DFT results

compound	symmetry	theory	result	measured
Cr$_{2}$O$_{3}$F	Amm2, no. 38	r2SCAN+U+rVV10	site magnetic moment (max.) 2.18 μB; saturation magnetization 0.98 T; Fermi-level spin polarization magnitude 100 %; energy of the lowest non-ferromagnetic order relative to the ferromagnetic state 8.9 meV per magnetic atom	-
RbMgPdF5	Imma	r2SCAN+rVV10	calculated E$_{g}$^dir 0.86 eV	-
Li5AuBi2	R-3m	r2SCAN+rVV10	net magnetization 0.00 μ_B/atom	-
iron(II) oxide (FeO)	I4$_{1}$md, no. 109	r2SCAN+U	crystal density 5.97 g/cm^3; formation energy ΔE$_{cp}$ relative to the most competing phases 240 meV per atom	FeO (cubic, Fm-3m): density = 5700 kg/m³ (298 K)
Cs$_{2}$GeI$_{4}$Br$_{2}$	Imm2, no. 44	r2SCAN+rVV10	formation energy -1.05 eV/atom	-
Cr$_{3}$Os	Pm$\bar{3}$n, no. 223	PBE	formation energy 0.03 eV/atom	-
InTaS$_{2}$	P6$_{3}$/mmc, no. 194	r2SCAN+rVV10	crystal density 7.26 g/cm^3; formation energy ΔE$_{cp}$ relative to the most competing phases -37 meV per atom; E$_{coh}$ 5.30 eV/atom; N(E$_{F}$) 0.35 per eV per atom	-
VBrCl2	C2/m	r2SCAN	atomic volume 26.0 Å^3/atom	-
Cs$_{3}$YF$_{6}$	P$\bar{1}$, no. 2	r2SCAN	atomic volume 23.8 Å^3/atom	Cs3YF6 (I4/mmm): volume = 23.21 Å³/atom (diffraction)
YB$_{3}$C	P4/mbm, no. 127	r2SCAN	crystal density 4.68 g/cm^3; E$_{coh}$ 6.46 eV/atom; N(E$_{F}$) 0.156 per eV per atom	-
FeAlO(PO4)	C2/m	r2SCAN	net magnetization 0.00 μ_B/atom	-
Sc6NiSi3	P63/m	r2SCAN	crystal density 3.46 g/cm^3; formation energy ΔE$_{cp}$ relative to the most competing phases 88 meV per atom; E$_{coh}$ 4.94 eV/atom; N(E$_{F}$) 0.63 per eV per atom	-
RbLaTc$_{2}$O$_{6}$	Pmma, no. 51	r2SCAN	site magnetic moment (max.) 1.40 μB; saturation magnetization 0.00 T; energy of the lowest non-ferromagnetic order relative to the ferromagnetic state -374 meV per magnetic atom	-
ScAl$_{2}$CON	R$\bar{3}$m, no. 166	r2SCAN	net magnetization 0.00 μ_B/atom	-
Ge$_{2}$VO$_{6}$	P4$_{2}$/mnm, no. 136	PBE	net magnetization 0.00 μ_B/atom	-
copper niobium sulfide (Cu$_{3}$NbS$_{4}$)	P$\bar{4}$2m, no. 111	PBE	formation energy -0.52 eV/atom	-